DFT results

- V2C in R-3m: r²SCAN volume 11.0 Å³/atom; vs expt.: V2C (Pbcn): volume = 10.99 Å³/atom (diffraction)
- Al$_{7}$As$_{5}$Sb$_{2}$ in R3m, at 1.5 GPa: PET-OMat-S (machine-learned potential) volume 24.8 Å³/atom
- SrNi2As2 in I4/mmm: TPSS volume 18.0 Å³/atom
- Al4TeSeS2 in R3m, at 4 GPa: vdW-DF3-opt2 volume 22.6 Å³/atom
- Mo$_{2}$Co$_{3}$Cu in P$\bar{6}$m2: EAM (force field) volume 13.3 Å³/atom
- MgCN$_{2}$ in R$\bar{3}$m: PET-MAD-S 1.6 (machine-learned potential) volume 10.9 Å³/atom
- Hf$_{3}$TiRh$_{2}$ in P4mm, -2.25% biaxial strain in the (001) plane: PET-OMAD-S (machine-learned potential) volume 17.1 Å³/atom
- TlSeO$_{3}$F in P2$_{1}$/m: LDA volume 15.7 Å³/atom
- V$_{2}$CP MAX phase: LDA volume 10.6 Å³/atom
- CaMg$_{2}$Se$_{3}$ in Immm: r2SCAN+D3(BJ) volume 22.0 Å³/atom
- NaInSe2 in P-3m1: PET-OMat-S (machine-learned potential) volume 25.1 Å³/atom; vs expt.: NaInSe2 (R-3m): volume = 23.79 Å³/atom (diffraction)
- Rb$_{3}$VO$_{4}$ in I$\bar{4}$2m: PET-MAD-S 1.6 (machine-learned potential) volume 22.6 Å³/atom
- BaCa$_{2}$Pb$_{3}$S$_{6}$ in C2/m: r²SCAN volume 26.7 Å³/atom
- SrTlGaP2 in C2/m: r2SCAN50+SOC volume 24.1 Å³/atom
- InGa$_{5}$NP$_{4}$As in R3: LC-ωPBE volume 18.9 Å³/atom
- InSn in Pm$\bar{3}$m: LDA volume 25.1 Å³/atom